Computed values

Sc2InAlO6 (space group R3)
functional: DFT (LDA)
energy of formation: -3.28 eV/atom

ScInAl2N4 (space group #40)
functional: DFT-PBEsol
energy of formation: -1.13 eV/atom

BaAl2SnO6 (space group #121)
functional: SevenNet-l3i5 (machine-learned potential)
energy of formation: -2.32 eV/atom

V6FeAu (space group Pm-3)
functional: DFT-PBE
energy of formation: -0.11 eV/atom

GeSSe (space group P21/m)
functional: PBE+D3(BJ)
energy of formation: -0.24 eV/atom

Co3Pt3PdZn (space group P4mm)
functional: AM05
remark: doubtful: it includes the strain energy of another functional's geometry
energy of formation: -0.16 eV/atom

PbZrO3 (space group P4mm)
functional: DFT-PBE
energy of formation: -2.50 eV/atom

Er2Co12P7 (space group P-6)
functional: DFT-PBE
energy of formation: -0.82 eV/atom

W3Ni2 (space group #123)
functional: vdW-DF-cx
energy of formation: 0.10 eV/atom

Fe2Pt3Ni3 (space group #99)
functional: DFT-PBE
remark: doubtful: it includes the strain energy of another functional's geometry
energy of formation: -0.13 eV/atom

LiAg2SbI6 (space group #83)
functional: SevenNet-l3i5+D3(BJ) (machine-learned potential)
energy of formation: -0.44 eV/atom

Sc2Ni2N3Cl3 (space group #187)
functional: DFT-PBE
energy of formation: -0.56 eV/atom

TiNbRu2 (space group #123)
functional: DFT-PBE
energy of formation: -0.47 eV/atom

Pt2CuAl5 (space group #6)
functional: DFT-PBE
remark: doubtful: it includes the strain energy of another functional's geometry
energy of formation: -0.50 eV/atom

silicon carbide (space group #8)
functional: PET-OMat-S (machine-learned potential)
energy of formation: 0.49 eV/atom
experimental value: SiC (3C, F-43m): formation enthalpy -62.7 kJ/mol (298 K)

Al2SeS (space group P-3m1)
functional: PBE+D3(BJ)
energy of formation: -0.78 eV/atom

CsBaClI2 (space group #123)
functional: DFT-PBE
energy of formation: -1.94 eV/atom

Zr10Sn7 (space group P-31m)
functional: BLYP
remark: doubtful: it includes the strain energy of another functional's geometry
energy of formation: -0.35 eV/atom

TaNiGeSi (space group #6)
functional: optB88-vdW
remark: doubtful: it includes the strain energy of another functional's geometry
energy of formation: -0.18 eV/atom

ordered In0.75Al0.25P (space group #217)
functional: DFT (LDA)
energy of formation: 0.10 eV/atom

SmFeB3O7 (space group Cmme)
functional: PBE+U
energy of formation: -2.88 eV/atom

PdAuSn8 (space group #21)
functional: PET-OMat-S (machine-learned potential)
energy of formation: -0.17 eV/atom

YScInN3 (space group #63)
functional: LAK
remark: doubtful: it includes the strain energy of another functional's geometry
energy of formation: -1.26 eV/atom

strontium magnesium niobate (space group #164)
functional: MACE-MPA-0+D3(BJ) (machine-learned potential)
energy of formation: -3.10 eV/atom

half-Heusler MgAuSn
functional: DFT-PBE
energy of formation: -0.45 eV/atom

WNi4 (space group #87)
functional: MACE-MPA-0 (machine-learned potential)
energy of formation: -0.11 eV/atom

Ti3TaSi4 (space group Pmmm)
functional: DFT-PBEsol
energy of formation: -0.54 eV/atom

CaC2 (space group P-1), started as P-1 (form 1)
functional: DFT (r2SCAN)
remark: doubtful: it includes the strain energy of another functional's geometry
energy of formation: -0.20 eV/atom
experimental value: CaC2 (C11, I4/mmm): formation enthalpy -59.8 kJ/mol (298 K)

FeNbSe4 (space group #187)
functional: DFT (r2SCAN)
remark: doubtful: it includes the strain energy of another functional's geometry
energy of formation: -0.55 eV/atom

PdRuGeSi (space group #31)
functional: DFT-PBE
energy of formation: -0.48 eV/atom

Sr2Ga3Al5 (space group P2)
functional: PET-OMat-S (machine-learned potential)
energy of formation: -0.31 eV/atom

wurtzite indium phosphide (space group #186)
functional: DFT-PBE
energy of formation: -0.23 eV/atom
experimental value: InP (F-43m): formation enthalpy -75 kJ/mol (298 K, thermochemical tables)